Within PBEsol+D3, beryllium zinc sulfide (BeZn3S4) (P3m1) (+2% (11-20) biaxial strain, out-of-plane dimension fixed) is found to have an electron effective mass of 0.20 m₀.
SnSiC2 (P3m1) was studied in PET-MAD-S 1.6 (machine-learned potential), where its average volume per atom equals 13 Å^3/atom.
Ca3BiCoO6 (R-3c) was studied in PBE+U, where its largest atomic spin magnetic moment equals 0.000 Bohr magnetons.
Within MACE-MPA-0+D3(BJ) (machine-learned potential), calcium titanium tin oxide (Ca2TiSnO6) (Fm-3m) is found to have a bulk modulus of 175 GPa.
Ga3Al3As5Sb (P3m1) was studied in DFT-LDA, where its bulk modulus equals 69 GPa.
Within PBE+D3(BJ), W2Mo2Se3Te5 (Pm) (+0.75% biaxial strain in the (001) plane) is found to have an average volume per atom of 23 Å^3/atom.
Within GGA-PBE, InAlPAs (P3m1) is found to have a theoretical Eg^dir of 0.725 eV.
KZnP (P63/mmc) (+1% biaxial strain in the (0001) plane) was studied in PET-OMat-S+D3(BJ) (machine-learned potential), where its average volume per atom equals 24 Å^3/atom. When unstrained KZnP (P63/mmc) is measured, the volume is 24.48 Å³/atom (diffraction).
zinc-blende GaAs (F-43m) (ε_[110] = +0.8%, uniaxial) was studied in DFT-LDA (remark: without LO-TO splitting), where its highest optical phonon frequency at Γ equals 272 1/cm. As measured, unstrained GaAs (F-43m) has a highest zone-centre phonon of 267.5 cm⁻¹ (zone-centre TO phonon).
indium gallium aluminum arsenide (InGa3Al2As6) (P3m1) (biaxially strained by +0.5% in the (11-20) plane) was studied in r²SCAN+rVV10, where its electron effective mass equals 0.08 m₀.
intermetallic BaZrIn6 (P4/mmm) (ε_[001] = +2%, uniaxial) was studied in GGA-PBEsol, where its average DOS within approximately ±0.2 eV of the Fermi level equals 0.466 states/eV per atom, its elastic strain energy equals 1.601 meV per atom and its applied uniaxial stress (σ > 0 for tension) equals 1.339 GPa.
Within GGA-PBE, intermetallic GaSn2 (Fm-3m) (at the lattice parameters of AgSn2) is found to have an elastic constant C11 of 61.30 GPa, an elastic constant C12 of 48.17 GPa and an elastic constant C44 of -6.54 GPa.
Within PET-OMat-S (machine-learned potential), intermetallic CaGa2 (P63/mmc) (+2% (0001) biaxial strain, out-of-plane dimension fixed) is found to have an elastic strain energy of 6.848 meV per atom and a mean in-plane stress (negative in compression) of 2.402 GPa.
intermetallic TiNi (P-6m2) was studied in AM05, where its average volume per atom equals 13 Å^3/atom. In experiments on TiNi (P21/m), the volume is 13.70 Å³/atom (diffraction).
TiGeO4 (Pnc2) was studied in GGA-PBE (remark: doubtful), where its reciprocal of the direction-averaged inverse hole effective mass equals 1.936 m₀.
strontium hydride (SrH2) (Fm-3m) was studied in SevenNet-0 (machine-learned potential), where its average volume per atom equals 17 Å^3/atom. Measurements on SrH2 (Pnma) find a volume of 14.93 Å³/atom (293 K, diffraction).
HgMg2SeTe2 (Imm2) was studied in GGA-PBEsol, where its reciprocal of the direction-averaged inverse hole effective mass equals 0.262 m₀.
A nanosheet of hafnium selenide (HfSe2) (under an in-plane biaxial strain of +0.8%) was studied in HSE06@PBE, where its ionization potential equals 6.0 eV.
indium aluminum arsenide (In3AlAs4) (Cm) (+2% uniaxial deformation along [100], cell otherwise fixed) was studied in GGA-PBE, where its elastic strain energy equals 3.114 meV per atom and its applied uniaxial stress (σ > 0 for tension) equals 1.974 GPa.
Within GGA-PBEsol, δ-Pd2Al3 is found to have an average volume per atom of 16 Å^3/atom.
Within DFT-LDA, a nanosheet of hafnium zirconium selenide (HfZrSe4) is found to have a theoretical Eg^dir of 0.275 eV.
Ag2CeAs2 (P-3m1) was studied in GGA-PBE, where its reciprocal of the direction-averaged inverse hole effective mass equals 0.880 m₀.
Within DFT-LDA, monoclinic NiP2 (biaxially strained by -1.6% in the (100) plane) (remark: doubtful: the gap is so narrow that the bands may be inverted) is found to have an electron effective mass of 0.09 m₀.
InGaAsSb (R3m) was studied in PBE+D3(BJ), where its average volume per atom equals 29 Å^3/atom.
Mo4SSe7 (Pm) (+2.4% uniaxial strain along [100]) was studied in GFN1-xTB (tight binding) (remark: doubtful: it relaxed to a cell whose proportions differ from the given one's by over 8%), where its average volume per atom equals 20 Å^3/atom.
strontium magnesium sulfide (SrMgS2) (R-3m) (ε_[11-20] = +2%, uniaxial) was studied in PET-MAD-S 1.6 (machine-learned potential), where its average volume per atom equals 22 Å^3/atom.
α-GeTe (P = 2 GPa) was studied in HSE06 hybrid DFT, where its theoretical Eg^dir equals 0.833 eV.
Within r2SCAN meta-GGA, intermetallic MnFePd6 (Fm-3m) (biaxially strained by +1.5% in the (001) plane) is found to have a net magnetization of 1.2 μ_B/atom.
Within DFT-LDA, SiGe (P63/mmc) is found to have a bulk modulus of 86 GPa.
Within DFT-LDA, tin titanium molybdenum telluride (SnTiMoTe6) (Cm) (biaxially strained by +0.5% in the (001) plane) is found to have an average DOS within approximately ±0.2 eV of the Fermi level of 0.518 states/eV per atom.
Within PET-OMat-S+D3(BJ) (machine-learned potential), W2S3Se (P-3m1) is found to have an E − E(P3m1 ordering) of 1.518 meV per atom.
intermetallic Y5Ni2Bi (I4/mcm) (biaxially strained by +1.2% in the (001) plane) was studied in PET-OMAD-S (machine-learned potential), where its elastic strain energy equals 0.777 meV per atom and its mean in-plane stress (negative in compression) equals 0.555 GPa.